Task: estimate the optPBE-vdW result for Zn2AsBr [I-42d, #122].
Answer: volume per atom 26.5 A^3/atom

Task: estimate the DFT (PBEsol) result for Ga5AlSb6 [R3].
Answer: volume per atom 28.6 A^3/atom

Task: estimate the DFT (PBEsol) result for AlMo5 [Cmmm, #65].
Answer: volume per atom 15.2 A^3/atom

Q: What does r²SCAN+SOC give for Nb4VMo [P-3m1, #164]?
A: The volume per atom is 16.8 A^3/atom.

Q: What does HSEsol give for BaTaO3 [Pm-3m, #221]?
A: The volume per atom is 13.3 A^3/atom.

Q: What does DFT (r2SCAN) give for NiAlGe [F-43m] (at 16 GPa)?
A: The volume per atom is 13.2 A^3/atom.

Q: What does PET-OMAD-S+D3(BJ) (machine-learned potential) give for In3NP2 [C222, #21]?
A: The volume per atom is 21.1 A^3/atom.

Q: What does r²SCAN+SOC give for B2 RuZr?
A: The volume per atom is 17.3 A^3/atom.
Measurements on it find a volume of 17.16 Å³/atom (diffraction).

Q: What does PET-MAD-S 1.6+D3(BJ) (machine-learned potential) give for rock-salt CdS [Fm-3m] (-0.5% uniaxial strain along [110])?
A: The volume per atom is 19.8 A^3/atom.
In experiments on unstrained CdS (F-43m), the volume is 24.81 Å³/atom (diffraction).

Q: What does DFT-LDA give for wurtzite aluminum antimonide?
A: The volume per atom is 28.4 A^3/atom.
Experimentally, AlSb (F-43m) has a volume of 28.86 Å³/atom (diffraction).

Task: estimate the hybrid DFT (HSE06) result for TiTaNbMo3 [Cmm2, #35].
Answer: volume per atom 16.2 A^3/atom

Q: What does EAM (force field) give for L21 Co2FeAl (uniaxially strained by +1.5% along [111])?
A: The volume per atom is 12.2 A^3/atom.

Q: What does PET-MAD-S 1.6 (machine-learned potential) give for MoRh [Cmmm, #65]?
A: The volume per atom is 14.7 A^3/atom.

Q: What does SevenNet-0 (machine-learned potential) give for PbCdSnS3 [P3m1, #156] (ε_biax = +0.75% in the (0001) plane)?
A: The volume per atom is 24.6 A^3/atom.

Task: estimate the DFT-LDA result for MgCdTe2 [P-4m2, #115] (ε_biax = +1.5% in the (001) plane).
Answer: volume per atom 32.7 A^3/atom

Q: What does DFT (PBEsol) give for ScAlPAs [R3m, #160]?
A: The volume per atom is 24.1 A^3/atom.

Q: What does DFT (r2SCAN) give for ScCuRhSi2 [I-4m2]?
A: The volume per atom is 14.9 A^3/atom.

Task: estimate the r²SCAN+D3(BJ)-ATM result for Zr2TiN [P63/mmc].
Answer: volume per atom 16.6 A^3/atom

Q: What does DFT (r2SCAN) give for Ga3AlBSb5 [Imm2]?
A: The volume per atom is 26.7 A^3/atom.

Task: estimate the r²SCAN+SOC result for Nb3AsP2 [Fdd2, #43].
Answer: volume per atom 16.5 A^3/atom

Task: estimate the vdW-DF-C09 result for Sc4PdNi2Cu [R-3m, #166].
Answer: volume per atom 16.0 A^3/atom

Q: What does MACE-MPA-0 (machine-learned potential) give for CaTe3 [Aea2]?
A: The volume per atom is 34.5 A^3/atom.

Q: What does DFT (r2SCAN) give for tin(IV) sulfide [Pnnm, #58]?
A: The volume per atom is 26.3 A^3/atom.

Q: What does DFT (PBEsol) give for NiLiZn5 [P4/mmm]?
A: The volume per atom is 14.0 A^3/atom.

Task: estimate the DFT (PBEsol) result for germanium(IV) sulfide [Pnnm, #58].
Answer: volume per atom 20.5 A^3/atom
Measurements on GeS2 (I-42d) find a volume of 22.88 Å³/atom (diffraction).

Q: What does hybrid DFT (HSE06) give for Ba2CaSeO6 [Fm-3m, #225]?
A: The volume per atom is 13.7 A^3/atom.

Q: What does DFT-LDA give for Be2ZnHgS4 [P-42m, #111] (ε_biax = +1% in the (001) plane)?
A: The volume per atom is 17.5 A^3/atom.

Task: estimate the DFT (PBEsol) result for WC-type VN [P-6m2].
Answer: volume per atom 8.4 A^3/atom
When VN (Fm-3m) is measured, the volume is 8.82 Å³/atom (293 K, diffraction).

Q: What does DFT (PBEsol) give for Sc3Co6In2Ga [C2/m, #12]?
A: The volume per atom is 13.8 A^3/atom.

Q: What does DFT (PBEsol) give for hcp cadmium metal?
A: The volume per atom is 21.0 A^3/atom.
In the lab, it shows a volume of 21.59 Å³/atom (diffraction).

Task: estimate the rVV10 result for BiSbAlS4Cl [Cm, #8].
Answer: volume per atom 22.9 A^3/atom

Q: What does DFT (r2SCAN) give for Fr2NaGaCl5F [I4mm, #107]?
A: The volume per atom is 26.9 A^3/atom.